We ran PBEsol on Ba1 Te4 Tl2 [P4/nbm, tetragonal] and found that its C44 is 4.81 GPa, its ν_VRH is 0.327, its longitudinal acoustic velocity (polycrystalline average) is 2.153 km/s, its polycrystalline transverse sound velocity is 1.092 km/s and its Debye temperature from elastic constants is 109.8 K. We ran r2SCAN on O2 Si1 [C2221, orthorhombic] (+4.5% uniaxial strain along [001]) (remark: doubtful: the cell's symmetry or starting geometry may have kept it from a lower structure) and found that its elastic strain energy is 4.221 meV atom⁻¹ and its uniaxial stress (+ tensile, − compressive) is 0.377 GPa. We ran PET-OMAD-S (machine-learned potential) on K2 Te5 [C2/m, monoclinic] and found that its incompressibility is 20 GPa. When Mo3 S6 Te2 Ti1 [P3m1, trigonal] is calculated with r²SCAN+D3(BJ), the average volume per atom is 20 A^3/atom. We ran SCAN+rVV10 on Bi1 Ge1 Se3 [P-31m, trigonal] and found that its electron band mass is 0.12 m₀. We ran SevenNet-0 (machine-learned potential) on MgHg2ZnSe4 [R3m] (+0.8% uniaxial strain along [0001]) (remark: without LO-TO splitting) and found that its ω_max(Γ) is 255 1/cm. We ran PBEsol on Ni5 Pt1 [P-6m2, hexagonal] and found that its average volume per atom is 11 A^3/atom. We ran HSE12 on Ba2 Ir1 [P63mc, hexagonal] and found that its calculated energy gap is 0.0 eV. When RbBaP [F-43m] is calculated with PBEsol (remark: doubtful), the relative permittivity ε_r (electronic contribution, averaged over directions) is 6.480 and the directionally averaged long-wavelength refractive index is 2.546. We ran PBEsol on Ag1 Ga2 Na1 S4 [I-4, tetragonal] (remark: doubtful) and found that its reciprocal of the direction-averaged inverse hole effective mass is 0.592 m₀. Experimentally, SnS0.60Se0.40 (alloy, Pnma) has a band gap of 1.13 eV (nanostructure, diffuse reflectance). When S3 Se2 Sn5 [R-3m, rhombohedral] (on the lattice of Pb5S3Se2) is calculated with r2SCAN, the calculated energy gap is 0.0 eV. When Ba1 In1 O8 Rh3 Sr1 [R3m, rhombohedral] is calculated with SevenNet-l3i5 (machine-learned potential), the G_VRH is 15.78 GPa, the Young's modulus (Voigt–Reuss–Hill average) is 44.91 GPa, the C11 is 159.2 GPa, the C12 is 98.23 GPa, the C13 is 55.73 GPa and the C33 is 144.6 GPa.